Calculated properties

| Crystal | Symmetry | System | Method | Remark | Volume [Å3/atom] | observed |
|---|---|---|---|---|---|---|
| RbFeTe₂ | C2/c | -1.5% biaxial strain in the (100) plane | DFT-PBE | - | 36 | - |
| ScCo₃P₂ | P6/mmm | - | PET-OMat-S (machine-learned potential) | - | 12 | - |
| Cs2SnPCl | P-6m2 | - | DFT-PBEsol | - | 41 | - |
| VS | Cmcm | - | DFT (r2SCAN) | doubtful: a missing or small moment may come from starting with too little spin, or none | 13 | VS (P63/mmc): volume 14.21 Å³/atom (diffraction) |
| TaNb₅N₆ | Imm2 | -2% uniaxial strain along [001] | DFT-PBEsol | - | 11 | - |
| Li₂Cu₄BiAsO₈ | P4mm | - | DFT-PBE | - | 13 | - |
| LiAgTa₂O₆ | R3 | - | MACE-MPA-0 (machine-learned potential) | - | 12 | - |
| MgAl₂SiO₆ | P3̄m1 | - | PET-OMAD-S+D3(BJ) (machine-learned potential) | - | 10 | - |
| AlBN2 | P3m1 | -1% uniaxial strain along [11-20] | PBEsol+D3(BJ) | - | 8 | - |
| rock-salt LaTe | Fm-3m | - | DFT-PBEsol | - | 33 | volume 32.91 Å³/atom (diffraction) |
| ordered In₀.₅Ga₀.₅Te₀.₅Se₀.₅ | Ima2 | -1% uniaxial strain along [100] | DFT-PBEsol | - | 27 | - |
| ordered Al₀.₅Ga₀.₅Sb₀.₂₅As₀.₇₅ | Pm | - | PET-OMAD-S (machine-learned potential) | - | 24 | - |
| Al₇P₂As₅ | R3m | +0.5% biaxial strain in the (0001) plane | DFT-PBE | - | 23 | - |
| cubic SrZrO₃ | - | - | DFT (r2SCAN) | - | 14 | SrZrO3 (Pnma): volume 13.79 Å³/atom (diffraction) |
| In₆P₅As | C222 | - | GFN1-xTB (tight binding) | - | 27 | - |
| epsilon-FeSi-type NiSi | - | +1.6% biaxial strain in the (001) plane | DFT-PBE | - | 12 | unstrained NiSi (Pnma): volume 12.15 Å³/atom (diffraction) |